DFT-r2SCAN run on FeCuAl3 [P3m1] finished: largest site-resolved magnetic moment = 1.63 Bohr magnetons, magnetization = 0.23 T, unsigned degree of spin polarisation at E_F = 32 %, energy gain of the FM state over the most stable alternative spin configuration = 7 meV per magnetic atom
r2SCAN+U run on LiV2F6 [P42/mnm] finished: largest site-resolved magnetic moment = 1.92 Bohr magnetons, magnetization = 0.58 T, unsigned degree of spin polarisation at E_F = 100 %, energy gain of the FM state over the most stable alternative spin configuration = 13 meV per magnetic atom
DFT-r2SCAN run on B₂Mg₂O₄Ti₃ [R3̄m, No. 166] finished: largest site-resolved magnetic moment = 0.94 Bohr magnetons, magnetization = 0.00 T, unsigned degree of spin polarisation at E_F = 0.0 %, energy gain of the FM state over the most stable alternative spin configuration = -80 meV per magnetic atom
DFT-r2SCAN run on Fe₈ScSi₄Ti₃ [Pm3̄m, No. 221] (remark: the magnetic order is undecided) finished: largest site-resolved magnetic moment = 0.11 Bohr magnetons, magnetization = 0.04 T, unsigned degree of spin polarisation at E_F = 57 %, energy gain of the FM state over the most stable alternative spin configuration = 1 meV per magnetic atom
DFT-r2SCAN run on CrMn₁₂Ni₃Si₂₆ [P1, No. 1] (remark: the magnetic order is undecided) finished: largest site-resolved magnetic moment = 0.55 Bohr magnetons, magnetization = 0.00 T
DFT-r2SCAN run on O₄OsRh [Cmmm, No. 65] finished: largest site-resolved magnetic moment = 0.20 Bohr magnetons, magnetization = 0.00 T, unsigned degree of spin polarisation at E_F = 0.0 %, energy gain of the FM state over the most stable alternative spin configuration = -7.9 meV per magnetic atom
r2SCAN+rVV10 run on CrCsSe₄Sn [Pm, No. 6] finished: largest site-resolved magnetic moment = 2.91 Bohr magnetons, magnetization = 0.00 T, energy gain of the FM state over the most stable alternative spin configuration = -22 meV per magnetic atom
DFT-r2SCAN run on LiNiSiTc [F4̄3m, No. 216] (remark: the magnetic order is undecided) finished: largest site-resolved magnetic moment = 0.24 Bohr magnetons, magnetization = 0.09 T, unsigned degree of spin polarisation at E_F = 2 %, energy gain of the FM state over the most stable alternative spin configuration = 3.9 meV per magnetic atom
DFT-r2SCAN run on BrCs₂Nb₃Sn₅ [P6̄m2, No. 187] (remark: the magnetic order is undecided) finished: largest site-resolved magnetic moment = 0.11 Bohr magnetons, magnetization = 0.02 T, unsigned degree of spin polarisation at E_F = 2 %, energy gain of the FM state over the most stable alternative spin configuration = 3 meV per magnetic atom
DFT-r2SCAN run on FeNbSi [Pnma, No. 62] finished: largest site-resolved magnetic moment = 2.35 Bohr magnetons, magnetization = 0.00 T, unsigned degree of spin polarisation at E_F = 0.0 %, energy gain of the FM state over the most stable alternative spin configuration = -66 meV per magnetic atom
r2SCAN+U run on CrF₆Lu [R3̄, No. 148] finished: largest site-resolved magnetic moment = 2.39 Bohr magnetons, magnetization = 0.00 T, energy gain of the FM state over the most stable alternative spin configuration = -1 meV per magnetic atom
DFT-r2SCAN run on LiCo2As2 [I4/mmm] finished: largest site-resolved magnetic moment = 0.66 Bohr magnetons, magnetization = 0.00 T, unsigned degree of spin polarisation at E_F = 0.0 %, energy gain of the FM state over the most stable alternative spin configuration = -7 meV per magnetic atom
DFT-r2SCAN run on inverse Heusler Fe₂NiSi finished: largest site-resolved magnetic moment = 2.90 Bohr magnetons, magnetization = 1.42 T, unsigned degree of spin polarisation at E_F = 20 % [lab value: saturation moment per atom = 1.025 μB (inverse Heusler, Hg2CuTi type, SQUID magnetometry)]
r2SCAN+U run on CsFeO₂ [I4̄2d, No. 122] finished: largest site-resolved magnetic moment = 3.67 Bohr magnetons, magnetization = 0.00 T, energy gain of the FM state over the most stable alternative spin configuration = -344 meV per magnetic atom [lab value: CsFeO2 (Pbca): ordered moment = 3.9 μB (for Fe, neutron powder diffraction)]
r2SCAN+rVV10 run on HgMnS₂ [R3m, No. 160] finished: largest site-resolved magnetic moment = 4.15 Bohr magnetons, magnetization = 0.00 T, energy gain of the FM state over the most stable alternative spin configuration = -90 meV per magnetic atom
DFT-r2SCAN run on AsCa₆ [R3̄m, No. 166] finished: largest site-resolved magnetic moment = 0.09 Bohr magnetons, magnetization = 0.03 T, unsigned degree of spin polarisation at E_F = 10 %